{"compound": "intermetallic MgTiRhIr", "space_group": "F-43m", "method": "DFT-r2SCAN", "average volume per atom [Å³ per atom]": 15}
{"compound": "Co2SbTe2", "space_group": "P63/mmc", "method": "r²SCAN+rVV10", "average volume per atom [Å³ per atom]": 20}
{"compound": "intermetallic YAu3In", "space_group": "Pmmn", "method": "DFT-r2SCAN", "average volume per atom [Å³ per atom]": 21}
{"compound": "intermetallic VRhSn", "space_group": "F-43m", "method": "DFT-r2SCAN", "average volume per atom [Å³ per atom]": 18}
{"compound": "MgNaAsO4", "space_group": "I-4", "method": "DFT-r2SCAN", "average volume per atom [Å³ per atom]": 15}
{"compound": "intermetallic YMg4Al2", "space_group": "Cmmm", "method": "DFT-r2SCAN", "average volume per atom [Å³ per atom]": 22}
{"compound": "intermetallic WPt5Cu4", "space_group": "P4/mmm", "method": "DFT-r2SCAN", "average volume per atom [Å³ per atom]": 14}
{"compound": "C12H8F2N2", "space_group": "P21/c", "method": "r²SCAN+rVV10", "average volume per atom [Å³ per atom]": 10, "experiment": "volume = 10.15 Å³/atom (100 K, diffraction)"}
{"compound": "intermetallic Hf3TaRu2", "space_group": "P4/mmm", "method": "DFT-r2SCAN", "average volume per atom [Å³ per atom]": 18}
{"compound": "C14H18Cl2N6O6", "space_group": "P-1", "method": "r²SCAN+rVV10", "average volume per atom [Å³ per atom]": 10, "experiment": "volume = 10.01 Å³/atom (100 K, diffraction)"}
{"compound": "C10H9N3O3", "space_group": "P-1", "method": "r²SCAN+rVV10", "average volume per atom [Å³ per atom]": 9}
{"compound": "intermetallic Ca6Mg3Al", "space_group": "P21/m", "method": "DFT-r2SCAN", "average volume per atom [Å³ per atom]": 32}
{"compound": "thorium titanium silicide ThTiSi3", "space_group": "P63/mmc", "method": "DFT-r2SCAN", "average volume per atom [Å³ per atom]": 19}
{"compound": "intermetallic YAg2Al5", "space_group": "Immm", "method": "DFT-r2SCAN", "average volume per atom [Å³ per atom]": 19}
{"compound": "sodium silver cobalt bromide NaAgCoBr4", "space_group": "I-4", "method": "r²SCAN+U+rVV10", "average volume per atom [Å³ per atom]": 30}
{"compound": "intermetallic MoCr2", "space_group": "Cmcm", "method": "DFT-r2SCAN", "average volume per atom [Å³ per atom]": 14}
{"compound": "K2GeSe2S", "space_group": "C2/m", "method": "r²SCAN+rVV10", "average volume per atom [Å³ per atom]": 30}
{"compound": "intermetallic YRhZn", "space_group": "P-62m", "method": "DFT-r2SCAN", "average volume per atom [Å³ per atom]": 19}
{"compound": "intermetallic NiPtZnAl", "space_group": "F-43m", "method": "DFT-r2SCAN", "average volume per atom [Å³ per atom]": 13}
{"compound": "lanthanum palladium zinc silicide La2PdZn4Si3", "space_group": "P-4m2", "method": "DFT-r2SCAN", "average volume per atom [Å³ per atom]": 19}
{"compound": "intermetallic LaGa2Al", "space_group": "Ama2", "method": "DFT-r2SCAN", "average volume per atom [Å³ per atom]": 22}
{"compound": "lithium silver chloride LiAg4Cl5", "space_group": "P3m1", "method": "r²SCAN+rVV10", "average volume per atom [Å³ per atom]": 24}
{"compound": "La4YMg3", "space_group": "P4/mmm", "method": "DFT-r2SCAN", "average volume per atom [Å³ per atom]": 33}
{"compound": "mercury technetium fluoride HgTcF5", "space_group": "C2/c", "method": "DFT-r2SCAN", "average volume per atom [Å³ per atom]": 15}
{"compound": "C8H12Ag2N4O6S", "space_group": "C2/c", "method": "r²SCAN+rVV10", "average volume per atom [Å³ per atom]": 10}
{"compound": "scandium neptunium zirconium oxide ScNpZrO6", "space_group": "P42nm", "method": "DFT-r2SCAN", "average volume per atom [Å³ per atom]": 13}
{"compound": "radium ytterbium cobalt oxide RaYb2CoO5", "space_group": "Immm", "method": "r²SCAN+U", "average volume per atom [Å³ per atom]": 14}
{"compound": "intermetallic ScZr2Pt", "space_group": "Immm", "method": "DFT-r2SCAN", "average volume per atom [Å³ per atom]": 20}
{"compound": "Zr2Cu2In", "space_group": "P42/mnm", "method": "DFT-r2SCAN", "average volume per atom [Å³ per atom]": 18}
{"compound": "intermetallic Au2TiGa", "space_group": "Fm-3m", "method": "DFT-r2SCAN", "average volume per atom [Å³ per atom]": 17}
{"compound": "LiAgF5", "space_group": "I-4", "method": "DFT-r2SCAN", "average volume per atom [Å³ per atom]": 13}
{"compound": "Rb2RuBr2Cl4", "space_group": "I4/mmm", "method": "r²SCAN+rVV10", "average volume per atom [Å³ per atom]": 28}